| crystal | space group | case | observed | functional | remark | highest zone-center phonon [cm⁻¹] |
|---|---|---|---|---|---|---|
| tetragonal Rb2MgSiO4 | I-42m, #121 | - | - | PBEsol | without LO-TO splitting | 849 |
| perovskite potassium metatantalate | - | - | highest zone-centre phonon 838 cm⁻¹ (cubic perovskite, 232 K, infrared reflectance) | LDA | without LO-TO splitting | 563 |
| orthorhombic ordered SnS0.6Se0.4 | Immm, #71 | - | - | PBEsol | without LO-TO splitting | 206 |
| tetragonal MgFe2SiP | I4mm, #107 | with the lattice vectors of CdFe2SiP | - | SevenNet-l3i5 (machine-learned potential) | without LO-TO splitting | 431 |
| monoclinic GaAl3As3Sb | Cm, #8 | under biaxial strain of -1.5% in the (100) plane, other dimensions fixed | - | SevenNet-l3i5 (machine-learned potential) | without LO-TO splitting | 343 |
| trigonal SrCa2Se3 | P-3m1, #164 | - | - | r2SCAN | without LO-TO splitting | 253 |
| orthorhombic strontium trisulfide | Aea2, #41 | with the lattice vectors of BaS3 | - | PET-OMat-S+D3(BJ) (machine-learned potential) | without LO-TO splitting | 455 |
| In6P2AsSb3 | P3m1 | - | - | r2SCAN | without LO-TO splitting | 310 |
| D022 vanadium trialuminide | - | under biaxial strain of +1% in the (110) plane | - | LDA | without LO-TO splitting | 400 |
| Sr3SSe2 | P-3m1 | +1% uniaxial strain along [1-100], other dimensions held | - | HISS | without LO-TO splitting | 237 |
| rhombohedral MoTa2VC3 | R3m, #160 | - | - | SevenNet-0 (machine-learned potential) | without LO-TO splitting | 641 |
| hexagonal Sr2Cu2SiGe | P-6m2, #187 | - | - | HISS | without LO-TO splitting | 279 |
| orthorhombic lanthanum yttriate | - | - | - | PBEsol | without LO-TO splitting | 604 |
| D019 WCo3 | P63/mmc | +1.5% biaxial strain in the (10-10) plane | - | EAM (force field) | without LO-TO splitting | 315 |
| tetragonal CdSnSe2 | P4/mmm, #123 | - | - | r2SCAN | without LO-TO splitting | 123 |
| orthorhombic KTlS3 | Cmc21, #36 | shear strain of +2.25% between the [001] and [010] directions | - | PBEsol | without LO-TO splitting | 442 |
| rhombohedral InB3Sb4 | R3m, #160 | at 10 gigapascals | - | PET-OMAD-S (machine-learned potential) | without LO-TO splitting | 663 |
| cubic Cr6PdPtN2 | Fm-3m, #225 | shear strain of +6.75% between the [001] and [110] directions | - | PBEsol | doubtful: the cells may be in different spin or electronic states, so their differences needn't come from the stated change; without LO-TO splitting | 722 |
| kesterite copper cadmium germanium sulfide | I-4, #82 | - | Cu2CdGeS4 (Pmn21): highest zone-centre phonon 388 cm⁻¹ (powder, 295 K, micro-Raman) | rev-vdW-DF2 | without LO-TO splitting | 330 |
| ZnRh2Ga | Fm-3m | - | - | HSE06 | without LO-TO splitting | 220 |
| orthorhombic V5Zn | Cmmm, #65 | - | - | PET-MAD-S 1.6 (machine-learned potential) | without LO-TO splitting | 301 |
| FeCoAl2 | Fm-3m | at 15 GPa | - | BEEF-vdW | without LO-TO splitting | 402 |
| cubic rubidium hexafluorotantalate(V) | Fm-3m, #225 | +3% [111] uniaxial strain | - | r2SCAN | without LO-TO splitting | 692 |
| zinc-blende Si0.5Ge0.5 | - | +3.6% [001] uniaxial strain | Si0.5Ge0.5 (diamond-type random alloy, Fd-3m): highest zone-centre phonon 490 cm⁻¹ (film, 300 K, Raman scattering) | HSE06 | without LO-TO splitting | 416 |
| trigonal Sc2YAlN4 | P3m1, #156 | - | - | PBEsol | without LO-TO splitting | 664 |
| tetragonal scandium orthotantalate | I-4m2, #119 | -2.25% [001] uniaxial strain | - | PBEsol | without LO-TO splitting | 686 |
| triclinic BaBO3 | P1, #1 | - | - | PBEsol | without LO-TO splitting | 1402 |
| Al3NP2 | P3m1 | at 5 GPa | - | r2SCAN | without LO-TO splitting | 718 |
| monoclinic GeIBr2 | C2/m, #12 | at 6 gigapascals | - | HSE06+D3 | without LO-TO splitting | 342 |
| tetragonal Ca8Pd3Au | P422, #89 | - | - | MACE-MPA-0 (machine-learned potential) | without LO-TO splitting | 184 |
| rhombohedral RaNiBr6 | R-3m, #166 | with the lattice vectors of RaPdBr6 | - | PBEsol | without LO-TO splitting | 252 |
| monoclinic CaAuInGa | C2/m, #12 | - | - | r2SCAN | without LO-TO splitting | 201 |